Simulation summary

Task: estimate the HSE06@PBE result for SrC2N2Se2 (space group C2/c) (keeping the SrC2N2S2 lattice).
Answer: theoretical bandgap 4.19 eV

Q: What does r2SCAN+D3(BJ)-ATM give for Sc2InAlO6 (space group R3) (at 6 gigapascals)?
A: The theoretical bandgap is 4.76 eV.

Q: What does LDA (VWN) give for LaCuOSe (space group P4/nmm)?
A: The theoretical bandgap is 1.42 eV.
In experiments on it, the band gap is 2.8 eV (powder, diffuse reflectance absorption edge).

Task: estimate the GGA-PBEsol result for a sheet of CdPb5O6 (+1% uniaxial strain in its plane, at right angles to a shortest lattice vector, other dimensions held).
Answer: theoretical bandgap 2.28 eV

Task: estimate the revPBE result for V3CrO8 (space group Cmmm) ((001)-plane biaxial strain: +0.5%).
Answer: theoretical bandgap 0.00 eV

Q: What does LDA give for Pb4SeSTe2 (space group P4/mmm) (under +4.5% shear between [001] and [110])?
A: The theoretical bandgap is 0.00 eV.

Task: estimate the GGA-PBE result for Sn2CSi5 (space group Cmm2) (-2.25% uniaxial strain along [010], other dimensions held).
Answer: theoretical bandgap 0.00 eV

Task: estimate the PBE0 result for SnSiGe2 (space group P-4m2) ((001)-plane biaxial strain: -1%).
Answer: theoretical bandgap 1.17 eV

Q: What does PBEsol0 give for AuCuI2 (space group P3m1)?
A: The theoretical bandgap is 1.60 eV.

Q: What does HSE06+D3(BJ) give for InAlAsSb (space group Pmm2) (keeping the GaAlAsSb lattice)?
A: The theoretical bandgap is 1.27 eV.

Task: estimate the HSE06@PBE result for CdZnF4 (space group Cmmm).
Answer: theoretical bandgap 5.31 eV

Task: estimate the GGA-PBEsol result for MAX-phase Ti2AlN.
Answer: theoretical bandgap 0.00 eV
In experiments on Ti2AlN (P63/mmc), the band gap is 0 eV (MAX phase, a metal, no gap).

Q: What does r2SCAN+SOC give for CaZrCSe (space group P3m1)?
A: The theoretical bandgap is 1.22 eV.

Task: estimate the vdW-DF-cx result for 1T-PtSe2 (-2.4% strain applied along the [1-100] axis).
Answer: theoretical bandgap 0.00 eV
Experimentally, PtSe2 (1T, P-3m1) has a band gap of 0.62 eV (film, bilayer, scanning tunneling spectroscopy).

Q: What does rSCAN give for a freestanding sheet of ZrSSe (+2% in-plane biaxial strain)?
A: The theoretical bandgap is 1.33 eV.

Q: What does HSE give for zinc-blende AlAs (space group F-43m)?
A: The theoretical bandgap is 2.17 eV.
Experimentally, it has a band gap of 2.15 eV (zincblende, 300 K, indirect).

Task: estimate the HSE result for rock-salt CaO (space group Fm-3m).
Answer: theoretical bandgap 5.25 eV
Experiment gives it a band gap of 7.03 eV.

Q: What does GGA-PBE give for B27 FeB (spin-polarized, FM)?
A: The theoretical bandgap is 0.00 eV.
Experimentally, FeB (Pnma) has a band gap of 0 eV (a metal, no gap).

Task: estimate the rev-vdW-DF2 result for NaPO3 (space group R3m) (keeping the AgPO3 lattice).
Answer: theoretical bandgap 2.66 eV

Q: What does HSE03 give for In4NP3 (space group R3m)?
A: The theoretical bandgap is 0.00 eV.

Task: estimate the vdW-DF-C09 result for Pb3AsPO8 (space group R3m) (at 8 gigapascals).
Answer: theoretical bandgap 3.23 eV

Q: What does BLYP give for TaMoN2 (space group P-6m2) (at 6 gigapascals)?
A: The theoretical bandgap is 0.00 eV.

Q: What does PBE0 give for GeSi2O6 (space group C222) (at 9 gigapascals)?
A: The theoretical bandgap is 7.31 eV.

Q: What does LAK give for InAl2Sb3 (space group P3m1) (uniaxial ε_[1-100] = +1.5%, ε⊥ = 0)?
A: The theoretical bandgap is 0.99 eV.

Task: estimate the GGA-PBE result for AuHgSn8 (space group C222) (uniaxial ε_[100] = +1.6%, ε⊥ = 0).
Answer: theoretical bandgap 0.00 eV

Q: What does HSE06@PBE give for MgBr2 (space group R-3m)?
A: The theoretical bandgap is 5.57 eV.
Experimentally, MgBr2 (P-3m1) has a band gap of 8.2 eV.

Task: estimate the HSE06@PBE result for NaBiO2 (space group C2/m).
Answer: theoretical bandgap 2.52 eV

Task: estimate the WC result for Fe5CoB6 (space group Amm2) (+3.6% biaxial strain in (100), no Poisson relaxation).
Answer: theoretical bandgap 0.00 eV

Task: estimate the revPBE result for HfC (space group P6_3/mmc).
Answer: theoretical bandgap 0.00 eV

Task: estimate the HSE06@PBE result for GeSiO4 (space group Imm2) (at 2.5 gigapascals).
Answer: theoretical bandgap 6.26 eV

Q: What does LDA give for Cd2ZnSeTe2 (space group Imm2) (under +6.75% shear between [010] and [001])?
A: The theoretical bandgap is 0.49 eV.

Q: What does HSEsol give for cubic SrHfO3 (space group Pm-3m)?
A: The theoretical bandgap is 5.14 eV.
In the lab, SrHfO3 (Pm-3m) shows a band gap of 6.1 eV (cubic perovskite).